At the PBEsol level, trigonal CrWN2 (P-3m1) (remark: doubtful) shows a D(E) averaged from about 0.2 eV below to about 0.2 eV above EF of 0.648 states/eV per atom and an average Fermi velocity of 4.610 10⁵ m/s.
According to PBE, Mo3TlN (Pm-3m) (on the lattice of Ti3TlN) has a D(E) averaged from about 0.2 eV below to about 0.2 eV above EF of 0.631 states/eV per atom, a polycrystalline shear modulus in the Voigt-Reuss-Hill approximation of 114.6 GPa, a Young's modulus (Voigt–Reuss–Hill average) of 292.8 GPa, a c11 of 425.8 GPa, a c12 of 116.2 GPa and a c44 of 93.56 GPa.
According to LDA, hexagonal WSbI (P-6m2) (under 1.5 GPa pressure) has a D(E) averaged from about 0.2 eV below to about 0.2 eV above EF of 0.903 states/eV per atom.
According to r2SCAN, tetragonal LaFeSi (P4/nmm) (-0.5% uniaxial strain parallel to [110]) has a D(E) averaged from about 0.2 eV below to about 0.2 eV above EF of 0.905 states/eV per atom, an E_strain of 0.307 meV atom⁻¹ and a uniaxial stress σ (positive in tension) of -0.945 GPa.
According to r2SCAN, InSn (P63/mmc) has a D(E) averaged from about 0.2 eV below to about 0.2 eV above EF of 0.452 states/eV per atom.
At the PBE level, monoclinic Co2Ni2GeSi3 (Pm) shows a D(E) averaged from about 0.2 eV below to about 0.2 eV above EF of 0.340 states/eV per atom.
At the RPBE level, LiRh3 (Imm2) (+1.6% biaxial strain in the (100) plane) shows a D(E) averaged from about 0.2 eV below to about 0.2 eV above EF of 0.916 states/eV per atom and an average Fermi velocity of 3.995 10⁵ m/s.
According to AM05, Ni3In2Bi2 (C2/m) has a D(E) averaged from about 0.2 eV below to about 0.2 eV above EF of 0.502 states/eV per atom.
According to PBE, antiperovskite Sc3InN has a D(E) averaged from about 0.2 eV below to about 0.2 eV above EF of 0.471 states/eV per atom.
According to rVV10, Sr2CuCl4I2 (I4/mmm) (at 4.5 GPa) has a D(E) averaged from about 0.2 eV below to about 0.2 eV above EF of 0.253 states/eV per atom.
At the PBE level, YMo4N5 (P4/mmm) (+3% uniaxial strain along [001]) shows a D(E) averaged from about 0.2 eV below to about 0.2 eV above EF of 0.759 states/eV per atom.
According to PBEsol, HfZrSe4 (R-3m) (-1.5% biaxial strain in the (0001) plane) has a D(E) averaged from about 0.2 eV below to about 0.2 eV above EF of 0.393 states/eV per atom, an E_strain of 7.170 meV atom⁻¹ and an average in-plane stress (σxx + σyy)/2 (tensile > 0) of -3.583 GPa.
According to vdW-DF, monoclinic Fe2CoNiB4 (Pm) (-2% (001) biaxial strain) has a D(E) averaged from about 0.2 eV below to about 0.2 eV above EF of 0.493 states/eV per atom, a DOS spin polarization near EF of -53.77 % and a highest spin moment of any atom of 0.995 μ_B.
At the PBE level, monoclinic ordered Ba0.5Ca0.5Si2 (P2/m) (+2% uniaxial strain parallel to [010]) shows a D(E) averaged from about 0.2 eV below to about 0.2 eV above EF of 0.211 states/eV per atom, an E_strain of 2.566 meV atom⁻¹ and a uniaxial stress σ (positive in tension) of 1.626 GPa.
According to PBE, HgSnSTe (P4/mmm) has a D(E) averaged from about 0.2 eV below to about 0.2 eV above EF of 0.386 states/eV per atom and an average Fermi velocity of 6.533 10⁵ m/s.
At the r2SCAN level, tetragonal TiTaO4 (P-4m2) (under 8 GPa pressure) shows a D(E) averaged from about 0.2 eV below to about 0.2 eV above EF of 0.431 states/eV per atom, a DOS spin polarization near EF of 79.56 % and a highest spin moment of any atom of 0.610 μ_B.
According to PBEsol+SOC, orthorhombic PbGe9 (Imm2) (uniaxial strain ∥ [100]: -4.5%, transverse dimensions constant) has a D(E) averaged from about 0.2 eV below to about 0.2 eV above EF of 0.086 states/eV per atom.
According to PBE, Sr2TiRuO6 (I4/m) (on the lattice of Sr2HfRuO6) has a D(E) averaged from about 0.2 eV below to about 0.2 eV above EF of 0.255 states/eV per atom, a DOS spin polarization near EF of -90.08 % and a highest spin moment of any atom of 1.385 μ_B.
At the r2SCAN level, alpha-Co (P63/mmc) shows a D(E) averaged from about 0.2 eV below to about 0.2 eV above EF of 0.816 states/eV per atom, an average Fermi velocity of 3.856 10⁵ m/s, a DOS spin polarization near EF of -70.10 % and a highest spin moment of any atom of 1.820 μ_B. When it is measured, the ordered moment is 1.71 μB (powder, for Co).
At the r2SCAN level, SnSi6C3 (Cm) (at 3 GPa) shows a D(E) averaged from about 0.2 eV below to about 0.2 eV above EF of 0.192 states/eV per atom.
At the rSCAN level, face-centered cubic Ag (remark: doubtful) shows a D(E) averaged from about 0.2 eV below to about 0.2 eV above EF of 0.258 states/eV per atom.
According to r2SCAN, SrFeCO2 (P4/mmm) has a D(E) averaged from about 0.2 eV below to about 0.2 eV above EF of 0.241 states/eV per atom, a DOS spin polarization near EF of 13.40 % and a highest spin moment of any atom of 2.743 μ_B.
At the AM05 level, rhombohedral ordered HgS0.5Te0.5 (R-3m) (under 3 GPa pressure) shows a D(E) averaged from about 0.2 eV below to about 0.2 eV above EF of 0.431 states/eV per atom, an average Fermi velocity of 6.152 10⁵ m/s and a H − H(P4/nmm) of -16.71 meV atom⁻¹.
According to PBEsol+D3(BJ), rhombohedral In2CTe (R3m) (-2% (0001) biaxial strain) has a D(E) averaged from about 0.2 eV below to about 0.2 eV above EF of 0.038 states/eV per atom.